DFT results

At the PBEsol level, tantalum ruthenium nitride (TaRuN) (space group P4/nmm, tetragonal) shows a volume of 12 Å³/atom.
At the PBEsol level, zinc-blende BeTe shows a Poisson's ratio (Hill average) of 0.222, a longitudinal speed of sound in a polycrystal of 4.748 km/s, a transverse speed of sound in a polycrystal of 2.837 km/s and an elastic Debye temperature of 333.6 K.
At the r²SCAN level, CSiW2 (space group P-6m2, hexagonal) shows an elastic Debye temperature of 512.0 K.
At the PBEsol level, NbTa3 (space group P4/mmm) shows a density of states within about 0.2 eV of the Fermi level of 1.393 states/eV per atom, a mean Fermi velocity of 5.197 10⁵ m/s, a shear modulus (Hill average) of 63.74 GPa, a Young's modulus (Hill average) of 173.0 GPa, an elastic constant C11 of 284.1 GPa and an elastic constant C12 of 157.8 GPa.
At the LDA level, indium scandium nitride (InScN2) (space group P-4m2, tetragonal) (on the lattice of InGaN2) shows a static permittivity of 11.
At the PET-MAD-S 1.6 (machine-learned potential) level, TiAgAl2 intermetallic (space group P-6m2, hexagonal) shows a volume of 16 Å³/atom.
At the PBEsol level, L10 AuCu shows an elastic Debye temperature of 219.0 K.
At the HSE06@PBE level, CsCl-type BrCs (space group Pm-3m, cubic) shows a theoretical band gap of 5.8 eV. In the lab, BrCs (Pm-3m) shows a band gap of 7.3 eV.
According to PET-OMAD-S (machine-learned potential), ScAu intermetallic (space group R-3m, rhombohedral) has a volume of 19 Å³/atom. Experimentally, ScAu (Pm-3m) has a volume of 19.14 Å³/atom (diffraction).
According to GLLB-SC, rhombohedral F3Ga has a mean electron mass of 0.57 m_e.
According to rev-vdW-DF2, Ge5Si (space group P3m1, trigonal) (+1.5% biaxial strain in the (11-20) plane) has an energy relative to the unstrained cell of 4.513 meV/atom and a mean in-plane stress, positive in tension of 2.043 GPa.
According to PET-OMat-S (machine-learned potential), RhPtCuAl3 (space group P4mm) has an energy of formation of -0.7 eV/atom.
At the PET-MAD-S 1.6 (machine-learned potential) level, CdPbSe2 (space group P-4m2) shows a volume of 34 Å³/atom.
According to GLLB-SC, rock-salt CaS (space group Fm-3m) (-1.5% biaxial strain in the (001) plane) (remark: doubtful) has a mean electron mass of 0.43 m_e.
According to PBEsol, Au2PdIn intermetallic (space group P3m1, trigonal) has an elastic constant C33 of 227.2 GPa, an elastic constant C44 of 43.13 GPa, a Drude plasma energy (mean over directions) of 6.308 eV, a Drude plasma energy (in the basal plane) of 6.279 eV, a Drude plasma energy (along c) of 6.363 eV and a resistivity times mean free path, ρλ (mean over directions) of 11.07 10⁻¹⁶ Ω m².
At the LAK level, titanium tungsten aluminum carbide (TiWAlC) (space group P-6m2, hexagonal) shows a density of states within about 0.2 eV of the Fermi level of 0.542 states/eV per atom.
According to TPSS, SnSi3 (space group R3m) has a volume of 24 Å³/atom.
At the PBEsol level, Zn2STe (space group P-4m2) (+3% biaxial strain in the (001) plane) shows a strain normal to the (001) plane of -3.689 %.
According to PBEsol, aluminum germanide (Al2Ge) (space group I4/mcm, tetragonal) has an energy of formation of 0.1 eV/atom.
At the r2SCAN+rVV10 level, ZnSe (space group P63/mmc) (remark: doubtful: it includes the strain energy of another functional's geometry) shows an energy of formation of -0.5 eV/atom. In the lab, ZnSe (F-43m) shows a formation enthalpy of -38 kcal/mol (298 K).
At the MACE-MPA-0+D3(BJ) (machine-learned potential) level, GaBPSb (space group P3m1) (+3% biaxial strain in the (0001) plane) shows an energy relative to the unstrained cell of 20.52 meV/atom and a mean in-plane stress, positive in tension of 5.230 GPa.
At the PBEsol level, CaCl2 (space group Fm-3m) shows a shear modulus (Hill average) of 14.86 GPa, a Young's modulus (Hill average) of 40.04 GPa, an elastic constant C11 of 94.69 GPa, an elastic constant C12 of 18.05 GPa and an elastic constant C44 of 6.89 GPa.
According to PBEsol, A-La2O3 (-2.4% uniaxial strain along [0001]) has a mean electron mass of 1.19 m_e.
At the PET-OMAD-S (machine-learned potential) level, InBP2 (space group P3m1) shows a shear modulus (Hill average) of 44.97 GPa, a Young's modulus (Hill average) of 115.5 GPa, an elastic constant C11 of 125.8 GPa, an elastic constant C12 of 50.99 GPa, an elastic constant C13 of 61.02 GPa and an elastic constant C33 of 243.6 GPa.